Compound & Symmetry & Case & Functional & Remark & Result & observed \\
\hline
Ba$_2$HfTiO$_6$ & Fm-3m & - & r²SCAN+U & - & volume 13.6 Å³ per atom & - \\
NaBiTeS & F-43m & - & r²SCAN+rVV10 & - & net spin moment 0.00 μ_B/atom & - \\
MgMoO$_4$ & Cmcm & - & r²SCAN & - & formation energy from the elements -2.48 eV/atom & MgMoO4 (C2/m): formation enthalpy = -335.5 kcal/mol (298 K) \\
Pd$_8$CuAg$_5$Hg$_2$ & I4/mmm & - & r²SCAN & - & modulus of elasticity in shear 39 GPa; Young's modulus E 108 GPa & - \\
BC$_2$N & Pmm2 & - & r²SCAN+rVV10 & - & bulk elastic modulus 414 GPa & BC2N (cubic): bulk modulus = 282 GPa (298 K, extrapolated to zero pressure, X-ray diffraction compression) \\
Sr$_2$As$_7$I(101) surface & P2$_1$/m & - & r²SCAN & - & γ$_{surf}$ 0.21 J/m^2 & - \\
Co$_4$(TeO$_6$)(TeO$_3$) & P-3 & - & r²SCAN+U+rVV10 & the magnetic order is undecided & net spin moment 0.40 μ_B/atom & - \\
LaMnSi(001) surface & P4/nmm & - & r²SCAN & - & ΔE$_{ads}$ of undissociated CH$_4$ at the r²SCAN level -0.11 eV & - \\
YRhO3 & Cmcm & - & r²SCAN & - & volume 11.2 Å³ per atom & - \\
Zr$_2$Cu$_2$As$_3$(0001) surface & R-3m & sites: 1 & RPA, on RPBE's structures & - & E$_{ads}$^RPA(OH) 1.07 eV & - \\
MgGaPSe & R3m & - & r²SCAN+rVV10 & - & volume 22.9 Å³ per atom & - \\
HfZr$_2$TiSi$_6$Se$_2$ & Amm2 & - & r²SCAN & - & bulk elastic modulus 97 GPa & - \\
Co$_2$TaAl & Fm-3m & - & r²SCAN & - & maximum local magnetic moment 1.18 μB; saturation magnetization 0.45 T; spin polarization ratio at the Fermi energy (absolute value) 100 %; energy gain of the FM state over the most stable alternative spin configuration 131 meV per magnetic atom & ordered moment = 0.75 μB (for Co), saturation moment per atom = 0.375 μB (L2_1) \\
ZnGa2AlGeN5 & P1 & - & r²SCANh & - & volume 11.1 Å³ per atom & - \\
Cs3Ga2BTe2S4 & P-1 & - & r²SCAN+rVV10 & - & volume 36.7 Å³ per atom & - \\
Ca$_2$Ni$_9$B & P6/mmm & - & r²SCAN & - & calculated density 6.68 g/cm³; formation energy with respect to competing phases 1 meV atom⁻¹; atomization energy per atom 4.53 eV/atom; total DOS at the Fermi energy 0.65 per eV per atom & - \\
Er$_2$RhSi$_3$ & Fddd & - & r²SCAN & 4f moments left out & net spin moment 0.00 μ_B/atom & - \\
RbV$_4$O$_{10}$ & P2$_1$/m & - & r²SCAN & - & bulk elastic modulus 30 GPa & - \\
YNi3Al4O12 & Im-3 & - & HSE & - & calculated minimum direct band gap 3.31 eV & - \\
Ga$_2$SeS & P6$_3$mc & - & r²SCAN+rVV10 & - & formation energy from the elements -0.71 eV/atom & - \\
WMoS$_4$ & Amm2 & - & rev-vdW-DF2 & - & calculated density 6.28 g/cm³; formation energy with respect to competing phases -2 meV atom⁻¹ & - \\
NiPdGe & P6$_3$/mmc & - & GGA-PBEsol & - & volume 13.0 Å³ per atom & - \\
Ir2Sn3 & P63/mmc & - & r²SCAN & - & modulus of elasticity in shear 53 GPa; Young's modulus E 143 GPa & - \\
Li$_3$Pt$_5$ & P-6m2 & - & r²SCAN+rVV10 & - & calculated band-gap energy 0.00 eV & - \\
Ta$_2$VC$_3$(131) surface & C2/m & - & r²SCAN & - & γ$_{surf}$ 1.57 J/m^2 & - \\
LaBi$_2$Cu$_3$O$_3$S$_3$ & Pmmn & - & r²SCAN & - & modulus of elasticity in shear 41 GPa; Young's modulus E 108 GPa & - \\
La2PN & R-3m & - & HSEsol & - & net spin moment 0.00 μ_B/atom & - \\
BaSe2 & C2/c & - & r²SCAN+rVV10 & - & calculated density 4.96 g/cm³; formation energy with respect to competing phases 11 meV atom⁻¹; atomization energy per atom 4.18 eV/atom & density = 4.94 g/cm³ (ThC2 type, X-ray diffraction) \\
Ac$_3$Sb$_2$N & Pnma & - & r²SCAN & - & volume 34.2 Å³ per atom & - \\
LiRh$_3$Ga$_2$ & P-3m1 & - & r²SCAN & - & calculated density 9.67 g/cm³; formation energy with respect to competing phases -21 meV atom⁻¹; atomization energy per atom 4.62 eV/atom; total DOS at the Fermi energy 0.32 per eV per atom & - \\
RuTeSe(201) surface & P2$_1$3 & - & r²SCAN+rVV10 & - & γ$_{surf}$ 1.49 J/m^2 & - \\
Cs$_2$Cd$_2$O$_3$ & P2$_1$/m & - & r²SCAN & - & net spin moment 0.00 μ_B/atom & - \\